We ran r2SCAN on ZnIn₂GeN₄(110) surface (space group I4̄2m, tetragonal) (remark: from the mean of two faces 0.9 eV apart) and found that its semilocal electron affinity is 4.97 eV and its semilocal ionisation energy is 5.74 eV.
We ran r2SCAN+U+rVV10 on 4H-strontium manganese trioxide and found that its volume is 11.5 Å³ per atom. Measurements on SrMnO3 (P63/mmc) find a volume of 11.64 Å³/atom (diffraction).
We ran r2SCAN on Zr₂Fe₃Al (space group P6₃/mmc, hexagonal) and found that its density is 6.83 g/cm³, its energy above competing phases is -8 meV/atom, its cohesive energy is 5.14 eV/atom and its states at Fermi level is 0.57 per eV per atom.
When Pb₁₆Ti₁₅TaO₄₈ (space group I4mm, tetragonal) is calculated with r2SCAN, the formation energy is -2.53 eV per atom.